First-principles data

orthorhombic Ca2SnO4 (Pbam, #55); r²SCAN; unit-cell edge length a: 5.745 Å; b-axis lattice constant: 9.713 Å; unit-cell parameter c: 3.266 Å; mass per unit volume: 4.790 g cm⁻³; mean nearest-neighbor separation: 2.154 Å; shortest Ca nearest-neighbour distance: 2.352 Å [observed: a = 5.75, b = 9.699, c = 3.266 Å (orthorhombic Pb2PtO4-type, powder XRD, on the paper's own axes)]
CuBO2 (C2/c); HSE06+D3; cell volume per atom: 10.9 Å³ per atom
VWCN (Pm), on the lattice of TaWCN; HSE06; computed energy band gap: 0.00 eV
rhombohedral KTlSn2Br6 (R3, #146); PBEsol; cell volume per atom: 36.1 Å³ per atom
cubic Sr2RuBO6 (Fm-3m, #225); SCAN+rVV10 (remark: not the ground state); ΔEf: -2.08 eV/atom
rhombohedral SrCO3 (R3m, #160); HSE06; cell volume per atom: 13.1 Å³ per atom [observed: SrCO3 (Pnma): volume = 12.84 Å³/atom (diffraction)]
tetragonal Ca3Ga2O6 (I4/mmm, #139); r²SCAN; ε(0): 33.2
tetragonal MgZr6Al (P4/mmm, #123); PBEsol; B0: 95 GPa
tetragonal NaCa2BiO (P4/mmm, #123); mBJ; directional harmonic mean hole mass ⟨1/mh*⟩⁻¹: 0.260 mₑ
trigonal CaInAlGe2 (P3m1, #156); HSE06 (remark: without LO-TO splitting); maximum zone-center phonon frequency (no LO-TO splitting): 278 cm⁻¹
monoclinic NaCd2InSeS3 (Cm, #8); HSE06; computed energy band gap: 2.35 eV
cubic CrAl4 (Im-3m, #229); HSE06 (remark: doubtful: the gap is so narrow that the bands may be inverted); directional harmonic mean hole mass ⟨1/mh*⟩⁻¹: 0.420 mₑ
hexagonal TaNbCN (P-6m2, #187); HSE06; computed energy band gap: 0.00 eV
kesterite-type Cu2ZnGeTe4; r2SCAN+D3(BJ); cell volume per atom: 26.7 Å³ per atom
trigonal ZnSnSe (P3m1, #156), in the unit cell of HgSnSe; LDA; N(E) within ~0.2 eV of EF: 0.351 states/eV per atom; Fermi velocity averaged over the Fermi surface: 6.928 10⁵ m/s
cubic Ba4Cu (Pm-3m, #221); HSE06; computed energy band gap: 0.00 eV
pyrite-type SiO2; r²SCAN; ε(0): 14.3 [observed: SiO2 (phase not stated): static permittivity = 3.9]
BaGeP2S8 (C2/m); r²SCAN; cell volume per atom: 23.8 Å³ per atom
orthorhombic GaAlB2P4 (Amm2, #38), (001) biaxial strain, ε = -1%; HSE06; unit-cell edge length a: 3.448 Å; b-axis lattice constant: 6.890 Å; unit-cell parameter c: 10.43 Å; mass per unit volume: 3.247 g cm⁻³; mean nearest-neighbor separation: 2.101 Å; shortest P nearest-neighbour distance: 2.035 Å
tetragonal LaPdZnSi2 (I-4m2, #119); HSE06; elastic modulus C33: 196.5 GPa; elastic modulus C44: 90.45 GPa; VRH Poisson's ratio: 0.247; longitudinal sound velocity vl (polycrystalline): 5.499 km s⁻¹; polycrystalline shear wave velocity: 3.189 km s⁻¹; θD from the mean sound velocity: 400.7 K
rhombohedral IrO3 (R-3c, #167); LDA (VWN); N(E) within ~0.4 eV of EF: 0.558 states/eV per atom
Sn2HfGeN4 (Cm), +3% uniaxial strain along [010]; r²SCAN; ε(0): 19.9
Hf2PbC (P63/mmc), -1.5% biaxial strain in the (0001) plane; HSE06; cell volume per atom: 17.5 Å³ per atom
monoclinic Rb2WO2F4 (C2/m, #12); HSE06; computed energy band gap: 4.26 eV